DFT results

r2SCAN gives YPtSn in F4̄3m a V/N of 24.2 Å³/atom.
SevenNet-l3i5 (machine-learned potential) predicts that CoCu in Pm-3m has a V/N of 11.7 Å³/atom.
PET-OMat-S (machine-learned potential) gives TiTaSiGe in Pmm2 (-2% uniaxial strain along [010]) a V/N of 16.1 Å³/atom.
PBEsol predicts that fcc metallic silver has a V/N of 16.6 Å³/atom. Experiment gives it a volume of 17.05 Å³/atom (293 K, diffraction).
MACE-MPA-0 (machine-learned potential) gives SiO₂ (silicon(IV) oxide) in Ima2 a V/N of 18.6 Å³/atom. Experiment gives SiO2 (P3121) a volume of 12.56 Å³/atom (diffraction).
PBEsol predicts that CaMg₉Co₂ in P6/mmm has a V/N of 22.0 Å³/atom.
optB88-vdW predicts that PbSn₄Se₅ in I4/mmm (under biaxial strain of +1.6% in the (001) plane) has a V/N of 30.0 Å³/atom.
PBE gives ordered Sn₀.₆₂₅Si₀.₃₇₅ in P4̄3m a V/N of 30.1 Å³/atom.
LDA predicts that WIrO₄ in Cmmm (-1.6% uniaxial strain parallel to [010]) has a V/N of 10.6 Å³/atom.
PBE gives alpha-tungsten monocarbide a V/N of 10.4 Å³/atom. Measurements on WC (P-6m2) find a volume of 10.38 Å³/atom (diffraction).
PBE predicts that RhCo in P3̄m1 has a V/N of 12.7 Å³/atom.
PBEsol gives AgNiAsCl in R3m (under 5 GPa) a V/N of 16.3 Å³/atom.
revPBE+D3(BJ) gives InLiO in P4/mmm a V/N of 13.2 Å³/atom.
PBE+D3 gives ZnGa2Te4 in C2 a V/N of 30.3 Å³/atom.
PET-MAD-S 1.6 (machine-learned potential) predicts that B5N2As3 in Imm2 has a V/N of 10.2 Å³/atom.
PET-OMat-S (machine-learned potential) predicts that Cd₃S₂Se in P3̄m1 (under biaxial strain of +0.5% in the (101̄0) plane) has a V/N of 21.9 Å³/atom.